| Compound | Symmetry | System | Method | Remark | Result | measured |
|---|---|---|---|---|---|---|
| titanium platinum silicide (TiPtSi) | No. 62 | +2.4% (100) biaxial strain | DFT (PBE) | - | E(ε) − E(0) 16.44 meV/atom; average in-plane stress (σ_xx + σ_yy)/2 (tensile > 0) 7.258 GPa | - |
| TiSiO4 | No. 65 | +1% (001) biaxial strain | DFT (PBE) | without LO-TO splitting | ω_max(Γ) 808 cm-1 | - |
| ordered W0.25Mo0.75Ru | No. 187 | - | DFT (PBE) | - | D(E) averaged from about 0.2 eV below to about 0.2 eV above E_F 0.903 states/eV per atom | - |
| w-BN | P63mc | +2.4% uniaxial strain along [1-100] | DFT (PBE) | - | volume 6 A^3/atom | unstrained BN (F-43m): volume = 5.91 Å³/atom (diffraction) |